Computed values

| Formula | Space group | Case | Method | Remark | Result | observed |
|---|---|---|---|---|---|---|
| GaAlO2 | R-3m | - | GGA-PBEsol | - | DOS near E_F (about ±0.4 eV) 0.033 states/eV per atom | - |
| CoNi | P4/nmm | superlattice with a 2 + 2 repeat | LDA (VWN) | - | DOS near E_F (about ±0.4 eV) 1.255 states/eV per atom; spin polarization near the Fermi level -52.35 %; largest atomic spin magnetic moment 1.604 μ_B | CoNi (alloy, Fm-3m): ordered moment = 1.8 μB (for Co, neutron diffuse scattering) |
| Ti3V3MoFe | R-3 | superlattice with a 2 + 2 repeat | HSE | - | DOS near E_F (about ±0.4 eV) 0.712 states/eV per atom | - |
| TaSe2 | R-3m | - | DFT-LDA | - | DOS near E_F (about ±0.4 eV) 0.472 states/eV per atom | - |
| PdCu3 | I4/mmm | - | GGA-PBEsol | - | DOS near E_F (about ±0.4 eV) 0.340 states/eV per atom | - |
| MgTaAu2 | P4/mmm | - | WC | - | DOS near E_F (about ±0.4 eV) 0.550 states/eV per atom | - |
| TiNbNi2Cu2 | P-3m1 | - | GGA-PBEsol | - | DOS near E_F (about ±0.4 eV) 0.890 states/eV per atom | - |
| Al2AsP | P-3m1 | superlattice with a 2 + 2 repeat | HSE | - | DOS near E_F (about ±0.4 eV) 0.153 states/eV per atom | - |
| CaYSeS | P4/mmm | superlattice with a 1 + 1 repeat | optB88-vdW | - | DOS near E_F (about ±0.4 eV) 0.301 states/eV per atom | - |
| InSnBi | P3m1 | - | WC | - | DOS near E_F (about ±0.4 eV) 0.521 states/eV per atom | - |
| FeCoNiPt | Pm | 2 + 2 superlattice | SCAN | - | DOS near E_F (about ±0.4 eV) 0.583 states/eV per atom; spin polarization near the Fermi level -46.01 %; largest atomic spin magnetic moment 3.222 μ_B | - |
| Mn2CoRhZn4 | P4/mmm | superlattice with a 2 + 2 repeat | HSEsol | - | DOS near E_F (about ±0.4 eV) 0.285 states/eV per atom; spin polarization near the Fermi level -30.55 %; largest atomic spin magnetic moment 4.217 μ_B | - |
| TiAu2 | P6/mmm | - | r²SCAN | - | DOS near E_F (about ±0.4 eV) 0.687 states/eV per atom | - |
| L12 MnNi3 | Pm-3m | - | OFR2 | - | DOS near E_F (about ±0.4 eV) 0.920 states/eV per atom; spin polarization near the Fermi level 9.10 %; largest atomic spin magnetic moment 3.315 μ_B | ordered moment = 3.18 μB (Cu3Au type, ordered, for Mn, 298 K, neutron diffraction) |
| BeCu2SiSe4 | Amm2 | - | DFT-LDA | - | DOS near E_F (about ±0.4 eV) 0.223 states/eV per atom | - |
| CuAgCd10 | P4/mmm | superlattice with a 2 + 2 repeat | EV93 | - | DOS near E_F (about ±0.4 eV) 0.352 states/eV per atom | - |
| Ni3Bi | Pm-3m | - | PBEsol+SOC | - | DOS near E_F (about ±0.4 eV) 0.841 states/eV per atom | - |
| ZrRu2SiGe | P4/mmm | superlattice with a 1 + 1 repeat | r²SCAN | doubtful: the k-mesh, or the interpolation on it, may be too coarse | DOS near E_F (about ±0.4 eV) 0.420 states/eV per atom | - |
| MnV2Mo | Immm | - | r²SCAN | - | DOS near E_F (about ±0.4 eV) 0.666 states/eV per atom | - |
| Ru6Co4CuNi | P3m1 | superlattice with a 1 + 1 repeat | r²SCAN | - | DOS near E_F (about ±0.4 eV) 0.824 states/eV per atom; spin polarization near the Fermi level -30.52 %; largest atomic spin magnetic moment 1.948 μ_B | - |
| cubic ZrC | - | - | GGA-PBEsol | - | DOS near E_F (about ±0.4 eV) 0.166 states/eV per atom; G_VRH 171.0 GPa; polycrystalline Young's modulus (Hill) 413.5 GPa; c11 499.2 GPa; c12 105.2 GPa; c44 155.6 GPa | shear modulus = 168 GPa (average shear modulus), Young's modulus = 400 GPa (B1), C11 = 470 GPa (rock salt (B1)), C12 = 98.7 GPa (cubic, single crystal, 298 K), C44 = 159 GPa (rock salt, single crystal) |
| NbPd2 | Immm | - | DFT-LDA | - | DOS near E_F (about ±0.4 eV) 0.604 states/eV per atom | - |
| TaNbS4 | P-3m1 | superlattice with a 1 + 1 repeat | r²SCAN | - | DOS near E_F (about ±0.4 eV) 0.489 states/eV per atom | - |
| LaTa2Sn2 | I4/mmm | - | GGA-PBEsol | - | DOS near E_F (about ±0.4 eV) 0.438 states/eV per atom | - |
| Ir2Co3Ni3 | Pmm2 | 1 + 1 superlattice | HSE | - | DOS near E_F (about ±0.4 eV) 0.356 states/eV per atom; spin polarization near the Fermi level -7.28 %; largest atomic spin magnetic moment 2.252 μ_B | - |
| ZrTiPt2Si4 | C2/m | superlattice with a 2 + 2 repeat | DFT-LDA | - | DOS near E_F (about ±0.4 eV) 0.320 states/eV per atom | - |
| AuCu2S2 | I4/mmm | - | GGA-PBEsol | - | DOS near E_F (about ±0.4 eV) 0.196 states/eV per atom | - |
| NbVSe4 | R3m | superlattice with a 1 + 1 repeat | v2-sregTM | - | DOS near E_F (about ±0.4 eV) 0.502 states/eV per atom; spin polarization near the Fermi level -15.97 %; largest atomic spin magnetic moment 0.919 μ_B | - |
| Sc4ZrTiO2 | P-3m1 | superlattice with a 2 + 2 repeat | TM | - | DOS near E_F (about ±0.4 eV) 0.910 states/eV per atom | - |
| CrTi2HfC2N2 | Cm | 4 + 4 superlattice | r²SCAN | - | DOS near E_F (about ±0.4 eV) 0.231 states/eV per atom; spin polarization near the Fermi level -10.26 %; largest atomic spin magnetic moment 2.430 μ_B | - |
| Pt4NiCu3 | P4/mmm | - | HSE | - | DOS near E_F (about ±0.4 eV) 0.440 states/eV per atom; spin polarization near the Fermi level -11.59 %; largest atomic spin magnetic moment 1.334 μ_B | - |
| Hf2RuRh | P4/mmm | superlattice with a 2 + 2 repeat | r²SCAN | - | DOS near E_F (about ±0.4 eV) 0.627 states/eV per atom | - |